{"compound": "Heusler InAg2Li", "method": "DFT-r2SCAN", "volume [Å³ per atom]": 17.7, "experiment": "volume 17.72 Å³/atom (diffraction)"}
{"compound": "α-Al2Ca3N4", "method": "DFT-r2SCAN", "volume [Å³ per atom]": 13.6, "experiment": "volume 13.71 Å³/atom (293 K, diffraction)"}
{"compound": "HgPd3CsO2", "space_group": "R-3m, rhombohedral", "method": "DFT-r2SCAN", "volume [Å³ per atom]": 24.7}
{"compound": "Lu2BC2", "space_group": "I4/mmm, tetragonal", "method": "DFT-PBE", "volume [Å³ per atom]": 13.4}
{"compound": "Pb2BO3I", "space_group": "P321, trigonal", "method": "DFT-r2SCAN", "volume [Å³ per atom]": 22.8}
{"compound": "Fr2SiF6", "space_group": "Fm-3m, cubic", "method": "DFT-HSE06", "volume [Å³ per atom]": 21.7}
{"compound": "BeCuP", "space_group": "F-43m, cubic", "method": "DFT-HSE06", "volume [Å³ per atom]": 12.8}
{"compound": "InBF4", "space_group": "Cmcm, orthorhombic", "method": "r2SCAN+rVV10", "volume [Å³ per atom]": 15.0, "experiment": "InBF4 (Pnma): volume 16.09 Å³/atom (diffraction)"}
{"compound": "SnBiSe", "space_group": "P-3m1, trigonal", "method": "r2SCAN+rVV10", "volume [Å³ per atom]": 30.8}
{"compound": "BeRe2Si", "space_group": "Fm-3m, cubic", "method": "DFT-r2SCAN", "volume [Å³ per atom]": 12.2}
{"compound": "BiLaI2F", "space_group": "P-3m1, trigonal", "method": "DFT-r2SCAN", "volume [Å³ per atom]": 34.4}
{"compound": "Ga2In3CsTe8", "space_group": "C2/m, monoclinic", "method": "r2SCAN+rVV10", "volume [Å³ per atom]": 33.7}